DFT results

Calculations on a (100) thin film of intermetallic SrPdAl3 (≈13 Å thick, Al → Ga substitution at the outermost Al sites) with mBEEF yield a computed band gap of 0.0 eV.

Calculations on monoclinic hafnium tantalum selenide Hf2TaSe6 (space group C2/m) with r²SCAN+D3(BJ) yield a mean spacing of the layers of 6.355 Å.

Calculations on a neutral Ba vacancy in Ba2RuSnO6 (space group Fm-3m) (30-atom cell) with PBEsol yield a mean outward shift of the defect site's first shell of neighbours of 0.070 Å and a largest shift of a host atom of 0.107 Å.

With HSE06, we obtain for hexagonal intermetallic Zr2Ta3Ir (space group P6_3/mmc) a computed band gap of 0.0 eV.

Calculations on Rh substituting for Ti (3-fold site) in epsilon-TiO (1 in every 18 substituted) with SOGGA (remark: doubtful: it includes the strain energy of another functional's geometry) yield a substitution energy of 4.0 eV.

Calculations on the (001) facet of tetragonal intermetallic Fe4Pd4Ni (space group I4/mmm) (3.6 Å thick film) with r2SCAN yield a net magnetic moment of 1.7 μB per atom.

Calculations on hexagonal Al3As2Sb (space group P6_3mc) with MACE-MPA-0+D3(BJ) (machine-learned potential) yield a volume of 25 Å³ per atom.

Calculations on neutral antisite Zn on the La sublattice in tetragonal intermetallic CaLa2Zn3 (space group P4/mmm) (relative to the pure elements, supercell of 24 atoms) with PET-OMat-S (machine-learned potential) yield a formation energy of 0.9 eV.

Calculations on the (100) facet of orthorhombic intermetallic TiIr2 (space group Cmmm) (7.7 Å thick film) with r²SCAN-L yield a density of states within about 0.2 eV of the Fermi level of 0.882 states/eV per atom.

With PBEsol, we obtain for the (100) surface of YNiO3 (space group Pnma) (5.5 Å film) an ionization potential of 5.5 eV.

Calculations on the (110) facet of tetragonal intermetallic NiCuZnAl (space group P4mm) (8.2 Å thick film) with HISS (remark: doubtful) yield a work function of 4.8 eV.

With HSE06, we obtain for the (11-20) facet of rhombohedral bismuth indium oxide BiInO3 (space group R3c) (8.8 Å thick film) a computed smallest direct gap of 3.708 eV.

Calculations on the (110) facet of xenotime-type ScAsO4 (4.8 Å thick film) with LDA yield a computed band gap of 3.3 eV.

Calculations on a neutral Ir-on-Si antisite in IrPdSi (space group F-43m) (48-atom cell, from the pure elements) with HSE06 (remark: doubtful: it includes the strain energy of another functional's geometry) yield a formation energy of 4.9 eV.

Calculations on the (11-20) facet of hexagonal scandium zirconium oxide Sc2ZrO (space group P6_3/mmc) (4.7 Å thick film) with MACE-MPA-0 (machine-learned potential) yield a surface energy of 1.4 J/m².

Calculations on S substituting for As (site 1 of 2) in trigonal Ga3NPAs (space group P3m1) (1 in every 8 substituted) with r2SCAN yield a lattice constant a of 3.702 Å, a lattice constant c of 18.16 Å, a mean distance from the doped site to its 4 nearest neighbours of 2.411 Å and a change in volume per atom of 0.238 %.

Calculations on monoclinic Cd3Zn2Te3Se2 (space group Cm) with GAM yield a volume of 33 Å³ per atom.

With MACE-MPA-0 (machine-learned potential), we obtain for BaSr2Lu4O9 (space group R3) an elastic constant C44 of 46.23 GPa, a highest zone-centre vibration of the computed cell of 670.0 cm⁻¹, an energy of mixing from Ba3Lu4O9 and Sr3Lu4O9 in the R3 structure of -12.09 meV/atom, a Poisson's ratio (Hill average) of 0.282, a longitudinal speed of sound in a polycrystal of 5.057 km/s and a transverse speed of sound in a polycrystal of 2.788 km/s.

Calculations on Sn substituting for Si (site 3 of 6) in trigonal GeSi3 (space group P3m1) (1 in every 24 substituted) with r2SCAN yield a substitution energy of 0.6 eV.

Calculations on the (100) facet of tetragonal barium magnesium oxide BaMgO2 (space group P4/nmm) (11.8 Å thick film) with r²SCAN+D4 yield a computed band gap of 3.3 eV.

Calculations on Sb substituting for As in tetragonal magnesium platinum arsenide MgPt5As (space group P4/mmm) (1 in every 4 substituted) with PET-OMat-S (machine-learned potential) yield a substitution energy of 0.2 eV.

With PET-OMat-S (machine-learned potential), we obtain for hexagonal intermetallic ZrZn3 (space group P6_3/mmc) a volume of 16 Å³ per atom.

With SOGGA, we obtain for a (11-20) thin film of tungsten titanium vanadium carbide WTi2VC4 (≈8 Å thick, Ti → Hf substitution at the outermost Ti sites) a density of states within about 0.2 eV of the Fermi level of 0.370 states/eV per atom.

With PBEsol, we obtain for trigonal intermetallic RuRhCoAl (space group P3m1) a density of states within about 0.4 eV of the Fermi level of 0.944 states/eV per atom, a spin polarisation near the Fermi level of -15.94 % and a largest spin moment on one atom of 1.722 μB.

Calculations on trigonal titanium tantalum tungsten nitride TiTa2WN4 (space group P3m1) with PBEsol yield a volume of 10 Å³ per atom.

Calculations on tetragonal palladium cobalt germanide PdCoGe (space group P4/nmm) with PBEsol yield a net magnetic moment of 0.1 μB per atom.

With vdW-DF-cx, we obtain for triclinic Ni2B2ClF9 (space group P1) (closely spaced dopants) (remark: not the ground state) a net spin moment of the cell of 8 μB and a largest spin moment on one atom of 1.731 μB.

With PBEsol, we obtain for kagome FeGe a lattice constant a of 4.899 Å and a lattice constant c of 3.972 Å. Measurements on FeGe (P6/mmm) find a = 4.998, c = 4.051 Å (single crystal, 293 K, single-crystal X-ray diffraction).

With MS-PBEl, we obtain for KAg3ZrSe3S (space group R3m) a mean electron effective mass of 0.29 electron masses.

With HSE06, we obtain for the (100) facet of tetragonal calcium nickel germanide CaNiGe (space group P4/nmm) (6.2 Å thick film) a computed band gap of 0.0 eV.

Calculations on Nb substituting for Ti (site 2 of 3) in tetragonal intermetallic Ti5Cu3 (space group P4/mmm) (1 in every 20 substituted) with EV93 yield a density of states within about 0.4 eV of the Fermi level of 0.949 states/eV per atom.

Calculations on orthorhombic Sn3SiSe8 (space group C222) with r2SCAN yield a density of 5.121 g/cm³, a mean distance to the nearest neighbour of 2.479 Å, a lattice constant a of 7.803 Å, a lattice constant b of 10.79 Å, a lattice constant c of 7.829 Å and a mean distance from Se to its nearest neighbour of 2.479 Å.